DFT results

compound & space group & system & experimental value & method & theoretical VBM–CBM gap [eV] \\
\hline
SrGeNb2O8 & C2/m & -3% biaxial strain in the (001) plane & - & hybrid DFT (HSE06) & 5.59 \\
BiSbSTeSe & Cm & +2% biaxial strain in the (100) plane & - & vdW-DF & 0.35 \\
Be4Se3O & P-43m & - & - & TASK & 2.83 \\
InB4NP4 & R3m & on the lattice of InB4NAs4 & - & DFT (r2SCAN) & 0.68 \\
Cd4SnGeO8 & C2/m & - & - & TASK & 1.64 \\
RhPSe & P213 & - & - & hybrid DFT (HSE06) & 1.85 \\
LiHg2BSe4 & I-4 & +3% biaxial strain in the (001) plane, other dimensions held & - & PBE0 & 1.96 \\
BaSnTe2 & P4/mmm & - & - & M08-HX & 3.52 \\
Hf4Ni4AlGaSb2 & I-4 & - & - & SCAN & 0.57 \\
Li2AlBSe4 & I-4 & - & - & hybrid DFT (HSE06) & 3.51 \\
Cs2AuCl & R-3m & - & - & hybrid DFT (HSE06) & 3.38 \\
L12 TaCo3 & Pm-3m & +2.4% biaxial strain in the (111) plane & - & LAK & 0.00 \\
C5N4 & R3c & - & - & r2SCAN+D3(BJ) & 6.25 \\
SrSb & P63/mmc & - & - & DFT-PBEsol & 0.00 \\
LiO & P42/mnm & at 6 GPa & LiO (P63/mmc) at ambient pressure: optical gap = 3.0 eV (powder, 295 K, UV/Vis diffuse reflectance) & RS-DDH & 7.75 \\
Ge2P2Te5 & P-3m1 & - & - & HISS & 0.42 \\
ScNaTe2 & P-421m & - & ScNaTe2 (R-3m): band gap = 1.2 eV (powder, optical absorption) & rSCAN & 0.89 \\
RhCu2Al2 & Cm & on the lattice of AgCu2Al2 & - & DFT (r2SCAN) & 0.00 \\
Ti2Pt2NiCuAl2 & P-4m2 & -3% uniaxial strain along [001] & - & SG4 & 0.00 \\
AgTl2AsTe2 & I-4m2 & - & - & DFT (LDA) & 0.00 \\
TaC & P-62m & on the lattice of TaN & - & hybrid DFT (HSE06) & 0.00 \\
BaCaTe2 & P4/mmm & on the lattice of SrCaTe2 & - & DFT-PBEsol & 1.10 \\
CuAg & P-6m2 & - & - & hybrid DFT (HSE06) & 0.00 \\
TiV2Ru & Immm & - & - & DFT-PBEsol & 0.00 \\